crystal & symmetry & system & theory & remark & result & experimental value \\
\hline
CH7P7O4 & Pc & external pressure of 1.5 GPa & LDA & doubtful & effective mass of electrons 2.43 m₀ & - \\
Ge2Bi2S2Te3 & R3m & - & HSE06 & - & calculated minimum direct energy gap 1.020 eV & - \\
paratellurite (TeO2) & - & +2% strain applied along the [001] axis & LDA & - & calculated minimum direct energy gap 2.997 eV & unstrained TeO2 (alpha-TeO2 (paratellurite), P41212): smallest direct gap = 3.79 eV (powder, diffuse reflectance spectroscopy) \\
SrTiN2O8 & C2/c & - & HSE06 & - & calculated minimum direct energy gap 3.764 eV & - \\
HfSn2PtS8 & P3m1 & (0001)-plane biaxial strain: +2.4% & r2SCAN+rVV10 & - & ε⊥ (normal to the (0001) plane) -2.028 % & - \\
Hf4Se7Te & P3m1 & - & r2SCAN+SOC & - & near-Fermi-level density of states (DOS, window half-width ≈ 0.4 eV) 0.164 states/eV per atom & - \\
BaEr2CoO5 & Immm & - & rigid-ion Morse (force field) & - & mean atomic volume 14 Å^3/atom & volume = 13.67 Å³/atom (diffraction) \\
Bi4Ti3O12 & I4/mmm & - & GW (G0W0 from PBEsol) & - & calculated band gap Eg 2.2 eV & Bi4Ti3O12 (phase not stated): band gap = 3.1 eV \\
Ba5BiAsO2 & Cm & keeping the Ba5BiSbO2 lattice & HSE06 & - & average nearest-neighbor distance ⟨dNN⟩ 2.733 Å; mean bond length between the As site and its 8 nearest neighbours 3.554 Å & - \\
C6H8As2 & P2_1/c & - & HSE06+D3 & - & ρ 2.139 g/cm³; average nearest-neighbor distance ⟨dNN⟩ 1.226 Å; unit-cell edge length a 4.952 Å; cell length b 5.736 Å; lattice parameter c 13.33 Å; lattice parameter β (conventional cell) 109.4 deg & - \\
PbPd6Bi & Cmmm & chemically ordered, Cmmm & r2SCAN & - & near-Fermi-level density of states (DOS, window half-width ≈ 0.4 eV) 0.427 states/eV per atom; energy difference ΔE with respect to the P4/mmm ordered configuration 0.308 meV atom⁻¹ & - \\
BaGe4O9 & P321 & +1.6% biaxial strain in the (11-20) plane, other dimensions held & MACE-MPA-0 (machine-learned potential) & - & strain energy 4.589 meV atom⁻¹; direction-averaged in-plane stress σip (positive for tension) 3.225 GPa & - \\